- LaMnFeGe2 (space group I-4m2), under uniaxial strain of +3% in the [110] direction: PBE (remark: doubtful) volume 18.4 Å³ per atom
- ordered Sc0.75In0.25N (space group Cmmm), +2.4% biaxial strain parallel to (001): PBE volume 12.4 Å³ per atom
- ZnCdPbO3 (space group P4mm), at p = 6 GPa: rev-vdW-DF2 volume 14.2 Å³ per atom
- β-AgBiSe2: PBE volume 25.2 Å³ per atom; vs experiment: volume 24.77 Å³/atom (diffraction)
- 4H-Si: GFN1-xTB (tight binding) volume 22.0 Å³ per atom; vs experiment: Si (Fd-3m): volume 20.02 Å³/atom (diffraction)
- TiWCN (space group R3m): r2SCAN volume 10.1 Å³ per atom
- HfSiO4 (space group F-43m): SevenNet-l3i5+D3(BJ) (machine-learned potential) volume 23.2 Å³ per atom; vs experiment: HfSiO4 (I41/amd): volume 10.73 Å³/atom (diffraction)
- FeSi-type RuSi (space group P213): PBEsol volume 12.9 Å³ per atom
- SiC7 (space group P-43m): revTPSS volume 6.9 Å³ per atom
- ordered CdS0.4Se0.2Te0.4 (space group R3m), +1% biaxial strain parallel to (0001): PBEsol volume 29.4 Å³ per atom
- Y2InN3 (space group P-3m1), at p = 5 GPa: r2SCAN volume 13.6 Å³ per atom
- HfCl4 (space group P2/c): optB88-vdW volume 26.4 Å³ per atom; vs experiment: volume 27.35 Å³/atom (diffraction)
- FeAlO3 (space group R-3): PBE volume 9.6 Å³ per atom; vs experiment: FeAlO3 (Pna21): volume 9.82 Å³/atom (30 K, diffraction)
- ScTaPt2 (space group Amm2): PBEsol volume 16.8 Å³ per atom
- SrSbNO2 (space group I4/mcm): MACE-MPA-0 (machine-learned potential) volume 13.7 Å³ per atom
- Sr2MgIrO6 (space group Fm-3m), -3.6% biaxial strain parallel to (001): PBE (remark: not the ground state) volume 12.0 Å³ per atom